First-principles data

Sc$_{2}$ZrTiIn$_{2}$ (P-3m1, #164) by HSE06 → cell volume per atom 21.8 Å^3/atom
silver aluminum sulfide (P-4m2, #115), pressure: 1.5 GPa by LDA → cell volume per atom 19.8 Å^3/atom [lab value: AgAlS2 (P3m1) at ambient pressure: volume = 18.14 Å³/atom (diffraction)]
h-magnesium oxide (P6$_{3}$/mmc, #194) by rigid-ion Morse (force field) → cell volume per atom 11.3 Å^3/atom [lab value: MgO (Fm-3m): volume = 9.28 Å³/atom (77 K, diffraction)]
In2AlNAs2 (P3m1) by r²SCAN → cell volume per atom 22.0 Å^3/atom